Calculated properties

We ran PET-OMat-S (machine-learned potential) on half-Heusler AuMnSn (remark: without LO-TO splitting) and found that its highest zone-center phonon frequency is 152 cm-1.
When rock-salt SnP (Fm-3m) (+4.5% uniaxial strain along [001]) is calculated with SCAN (remark: without LO-TO splitting), the highest zone-center phonon frequency is 165 cm-1.
We ran EAM (force field) on TaW2 (Fmmm) (-0.75% biaxial strain in the (001) plane) (remark: without LO-TO splitting) and found that its highest zone-center phonon frequency is 200 cm-1.
We ran PET-OMat-S (machine-learned potential) on a sheet of InS (remark: without LO-TO splitting) and found that its highest zone-center phonon frequency is 274 cm-1.
We ran PBEsol on cubic ZrO2 (Fm-3m) (remark: without LO-TO splitting) and found that its highest zone-center phonon frequency is 566 cm-1. When ZrO2 (monoclinic, P21/c) is measured, the highest zone-centre phonon is 753 cm⁻¹ (powder, Raman spectroscopy).
We ran SevenNet-0 (machine-learned potential) on ordered In0.5Ga0.5AlO3 (Cm) (-3% biaxial strain in the (010) plane) (remark: without LO-TO splitting) and found that its highest zone-center phonon frequency is 805 cm-1.
When TaWN2 (Pmm2) (+3% biaxial strain in the (010) plane) is calculated with PBE (remark: without LO-TO splitting), the highest zone-center phonon frequency is 540 cm-1.
When tetradymite-type Sb2SeTe2 (R-3m) (+1.5% shear strain between [11-20] and [0001]) is calculated with SevenNet-l3i5+D3(BJ) (machine-learned potential) (remark: without LO-TO splitting), the highest zone-center phonon frequency is 186 cm-1. As measured, unstrained Sb2SeTe2 (rhombohedral tetradymite-type, R-3m) has a highest zone-centre phonon of 168 cm⁻¹ (300 K, polarised micro-Raman).
When MnW (Pm-3m) is calculated with MACE-MPA-0 (machine-learned potential) (remark: without LO-TO splitting), the highest zone-center phonon frequency is 134 cm-1.
When CoFeMn2 (Pmm2) is calculated with MACE-MPA-0 (machine-learned potential) (remark: without LO-TO splitting), the highest zone-center phonon frequency is 226 cm-1.
We ran vdW-DF-C09 on wurtzite Si0.5Ge0.5 (P63mc) (-1.5% uniaxial strain along [11-20]) (remark: without LO-TO splitting) and found that its highest zone-center phonon frequency is 411 cm-1. Experiment gives Si0.5Ge0.5 (diamond-type random alloy, Fd-3m) a highest zone-centre phonon of 490 cm⁻¹ (film, 300 K, Raman scattering).
We ran PBEsol on ordered Ga0.5Al0.5P0.75As0.25 (Amm2) (+3.6% shear strain between [001] and [010]) (remark: without LO-TO splitting) and found that its highest zone-center phonon frequency is 430 cm-1.
When a sheet of AlGa5Se6 (-0.75% biaxial strain in its plane) is calculated with PET-MAD-S 1.6+D3(BJ) (machine-learned potential) (remark: without LO-TO splitting), the highest zone-center phonon frequency is 392 cm-1.
We ran PET-OMAD-S (machine-learned potential) on Au2Cd3Ni3 (Pmmm) (remark: without LO-TO splitting) and found that its highest zone-center phonon frequency is 206 cm-1.
We ran PET-OMat-S (machine-learned potential) on Co2NiSi6 (I4/mmm) (+2.4% biaxial strain in the (001) plane, other dimensions held) (remark: without LO-TO splitting) and found that its highest zone-center phonon frequency is 369 cm-1.
We ran SevenNet-l3i5 (machine-learned potential) on B2 AlRu (Pm-3m) (-1% uniaxial strain along [111]) (remark: without LO-TO splitting) and found that its highest zone-center phonon frequency is 256 cm-1.